{"compound": "LiAlSe2", "space_group": "Fdd2", "method": "DSH", "threshold energy for strong absorption (10 per micrometer) [eV]": 5.486, "reflectivity at 589 nm [%]": 13.21, "589 nm refractive index": 2.142, "k (589 nm)": 0.000, "193 nm refractive index": 3.017, "k (193 nm)": 1.088}
{"compound": "tetragonal As1 Cs1 K2 O4", "space_group": "I-42m, no. 121", "system": "+1% uniaxial deformation along [110], cell otherwise fixed", "method": "DFT (r2SCAN)", "ΔE vs. the undeformed cell [meV/atom]": 0.145, "axial stress under uniaxial loading (tensile positive) [GPa]": 0.501}
{"compound": "Sn5OSe4", "space_group": "C2/m", "system": "at 3 GPa", "method": "DFT (PBEsol)", "cell volume per atom [Å³ per atom]": 22.8}
{"compound": "Ti2WMoC4", "space_group": "C2/m", "method": "DFT (PBEsol)", "average DOS within approximately ±0.2 eV of the Fermi level [states/eV per atom]": 0.324, "Voigt–Reuss–Hill shear modulus [GPa]": 224.5, "VRH Young's modulus [GPa]": 546.8, "Poisson's ratio (Voigt–Reuss–Hill average)": 0.218, "longitudinal sound speed in the polycrystalline material [km/s]": 8.408, "aggregate shear-wave velocity V_S [km/s]": 5.049}
{"compound": "tetragonal In1 Mg5 Ni1", "space_group": "P4/mmm, no. 123", "system": "+1.5% equibiaxial strain in (001)", "method": "N12", "cell volume per atom [Å³ per atom]": 20.2}
{"compound": "rhombohedral Ir3 Ru1 Se8", "space_group": "R-3, no. 148", "method": "SevenNet-0 (machine-learned potential)", "Voigt–Reuss–Hill shear modulus [GPa]": 26.59, "VRH Young's modulus [GPa]": 74.60, "stiffness matrix element C11 [GPa]": 160.6, "stiffness matrix element C12 [GPa]": 107.2, "stiffness matrix element C13 [GPa]": 112.6, "stiffness matrix element C33 [GPa]": 168.6}
{"compound": "cubic Rh1 Te1 Zn1", "space_group": "F-43m, no. 216", "method": "LDA+SOC", "remark": "doubtful: the k-mesh, or the interpolation on it, may be too coarse", "average DOS within approximately ±0.2 eV of the Fermi level [states/eV per atom]": 0.483}
{"compound": "In2Sn", "space_group": "Fm-3m", "system": "on the lattice of In2Ge", "method": "DFT (r2SCAN)", "calculated E_gap [eV]": 0.00}
{"compound": "triclinic C36H30N4", "space_group": "P-1, no. 2", "method": "rVV10", "remark": "doubtful", "lattice parameter along the a axis [Å]": 6.820, "experiment": "a = 6.993, b = 9.675, c = 10.909 Å (single crystal, 296 K, single-crystal X-ray diffraction, on the paper's own axes)"}
{"compound": "orthorhombic Co1 Fe1 Si1", "space_group": "Pnma, no. 62", "system": "P = 7.5 GPa", "method": "CHGNet 0.3.0 (machine-learned potential)", "cell volume per atom [Å³ per atom]": 10.3}
{"compound": "trigonal Al5 As4 In1 P2", "space_group": "P3m1, no. 156", "system": "P = 2 GPa", "method": "DFT (PBEsol)", "median of the energy distribution of optical transitions [eV]": 4.330}
{"compound": "trigonal copper(II) hexafluorozirconate (CuZrF6)", "space_group": "P-31c, no. 163", "method": "DFT (r2SCAN)", "formation energy from the elements [eV/atom]": -3.15}
{"compound": "tetragonal Hf2 Nb1 Sb1", "space_group": "P4/mmm, no. 123", "method": "hybrid DFT (HSE06)", "remark": "doubtful: it includes the strain energy of another functional's geometry", "formation energy from the elements [eV/atom]": -0.42}
{"compound": "monoclinic K2 S4 Sr1 Zn2", "space_group": "C2/m, no. 12", "method": "GW (G0W0 from PBE)", "calculated minimum direct energy gap [eV]": 3.684}
{"compound": "monoclinic S4 Te2 V1 Zr2", "space_group": "Cm, no. 8", "method": "r²SCAN+D3(BJ)", "average DOS within approximately ±0.2 eV of the Fermi level [states/eV per atom]": 0.395, "spin polarisation in the vicinity of the Fermi level [%]": 72.63, "maximum site-projected spin moment [μB]": 1.473}
{"compound": "monoclinic As1 Bi1 O2 Sr2 Te3", "space_group": "Cm, no. 8", "system": "same cell size and shape as Sr2BiSbO2Te3", "method": "DFT (r2SCAN)", "calculated E_gap [eV]": 0.94}
{"compound": "tetragonal Al1 B1 Cu2 O4", "space_group": "I-4, no. 82", "method": "SevenNet-l3i5 (machine-learned potential)", "formation energy from the elements [eV/atom]": -1.67}
{"compound": "orthorhombic Au3 Ni5", "space_group": "Cmmm, no. 65", "method": "DFT (PBEsol)", "cell volume per atom [Å³ per atom]": 12.9}
{"compound": "orthorhombic CZTS (Cu2ZnSnS4)", "space_group": "Fmm2, no. 42", "method": "PET-MAD-S 1.6 (machine-learned potential)", "cell volume per atom [Å³ per atom]": 19.9, "experiment": "Cu2ZnSnS4 (I-4): volume = 20.02 Å³/atom (293 K, diffraction)"}
{"compound": "trigonal Co1 Ru7 Ta2", "space_group": "P3m1, no. 156", "method": "DFT (r2SCAN)", "calculated E_gap [eV]": 0.00}
{"compound": "rhombohedral Ga1 In1 Mg1 O6 Si1", "space_group": "R3, no. 146", "method": "MACE-MPA-0 (machine-learned potential)", "Voigt–Reuss–Hill shear modulus [GPa]": 88.36, "VRH Young's modulus [GPa]": 225.8, "stiffness matrix element C11 [GPa]": 338.0, "stiffness matrix element C12 [GPa]": 139.5, "stiffness matrix element C13 [GPa]": 82.12, "stiffness matrix element C33 [GPa]": 265.7}
{"compound": "Ti5Rh4Al", "space_group": "P4/mmm", "method": "DFT (r2SCAN)", "formation energy from the elements [eV/atom]": -0.70}
{"compound": "MgZnSnAl2", "space_group": "I4mm", "method": "PET-OMAD-S (machine-learned potential)", "bulk modulus [GPa]": 55}
{"compound": "spinel Co3Se4", "space_group": "Fd-3m", "method": "DFT (LDA)", "remark": "doubtful: it includes the strain energy of another functional's geometry", "formation energy from the elements [eV/atom]": -0.35, "experiment": "Co0.75Se (alloy, γ): formation enthalpy = -71.4 kJ/mol (873 K result recalculated to 298 K with estimated heat capacity, isopiestic vapour pressure)"}